First-principles data

Sc<sub>2</sub>AsTe in R-3m, under uniaxial strain of +3% in the [11-20] direction
functional: PBEsol
volume: 22.4 Å³/atom

TaNbPdS<sub>6</sub> in Cm
functional: r2SCAN
density of states within about 0.2 eV of the Fermi level: 0.118 states/eV per atom

NbIrCo<sub>2</sub> in Amm2
functional: LDA
density of states within about 0.2 eV of the Fermi level: 0.828 states/eV per atom

magnesium metasilicate in P2<sub>1</sub>/c, biaxially strained by +1% in the (100) plane
functional: HSE06
volume: 10.7 Å³/atom
experiment: unstrained MgSiO3 (Pbca): volume 10.41 Å³/atom (diffraction)

TiIr<sub>2</sub> in Pnma
functional: HSE06
calculated band gap: 0.00 eV

B20 CoGe in P213, -0.75% biaxial strain in the (111) plane
functional: PET-OMat-S (machine-learned potential)
energy relative to the unstrained cell: 1.315 meV/atom
mean in-plane stress, positive in tension: -2.251 GPa

TaMn<sub>2</sub>P<sub>2</sub> in I4/mmm
functional: HSE06
density of states within about 0.2 eV of the Fermi level: 0.482 states/eV per atom

TaAg<sub>8</sub> in I4/mmm, biaxially strained by -1.6% in the (001) plane
functional: PBEsol
volume: 16.7 Å³/atom

KInTe in Cmcm
functional: MVS
hole mass (harmonic mean over directions): 0.180 m_e

C<sub>6</sub>H<sub>4</sub>Br<sub>2</sub>O<sub>2</sub>Se in Pc, under 2 GPa
functional: r2SCAN+D3(BJ)
mean electron mass: 1.01 m_e

Au5Zn4Sn in P4/mmm
functional: vdW-DF3-opt2
remark: doubtful: it includes the strain energy of another functional's geometry
energy of formation: -0.15 eV/atom

C<sub>11</sub>H<sub>20</sub>N<sub>2</sub>Te<sub>3</sub> in P1
functional: optPBE-vdW
remark: doubtful: it includes the strain energy of another functional's geometry
energy of formation: -0.01 eV/atom

Ba<sub>2</sub>FePbO<sub>6</sub> in Fm-3m, under 9 GPa
functional: TM
remark: not the ground state
net moment: 0.35 μB/atom

HgMoIr<sub>2</sub> in P4/mmm
functional: PET-MAD-S 1.6 (machine-learned potential)
bulk modulus: 220 GPa

CBr<sub>3</sub>F<sub>3</sub>Ge in C2/m, under 3 GPa
functional: HSE06+D3
mean electron mass: 1.32 m_e

ZrTa<sub>2</sub>Al<sub>4</sub> in I4/mmm
functional: SG4
energy of formation: -0.36 eV/atom

monoclinic Al₂GaYN₄ in C2/m, No. 12, at the lattice parameters of InGaAl₂N₄
functional: vdW-DF
calculated smallest direct gap: 2.089 eV

ZrPt<sub>4</sub>Se<sub>8</sub>Te<sub>2</sub> in P3m1
functional: r2SCAN+D3(BJ)
lowest optical phonon at the zone centre (negative if imaginary): 16.81 cm⁻¹

Cu7Sn3 in C2/m
functional: HSE06
density of states within about 0.2 eV of the Fermi level: 0.242 states/eV per atom

Fe<sub>5</sub>CoGa<sub>2</sub> in Pbam, uniaxial ε_[100] = -1.5%, ε<sub>⊥</sub> = 0
functional: PBEsol
mean distance to the nearest neighbour: 2.496 Å
shortest distance from Fe to its first shell of neighbours: 2.501 Å
longest distance from Fe to its first shell of neighbours: 2.570 Å

AlB4N5 in I-4
functional: PBE0
volume: 6.6 Å³/atom

PtMn in P4/mmm, +2.25% uniaxial strain along [100], other dimensions held
functional: HISS
energy relative to the unstrained cell: 6.220 meV/atom
uniaxial stress, positive in tension: 5.450 GPa

Hf7Rh6 in R-3m
functional: MS-B86bl
remark: doubtful: it includes the strain energy of another functional's geometry
energy of formation: -0.75 eV/atom

zirconium disulfide in P6<sub>3</sub>mc, biaxially strained by +0.5% in the (0001) plane
functional: HSE06+D3
volume: 23.7 Å³/atom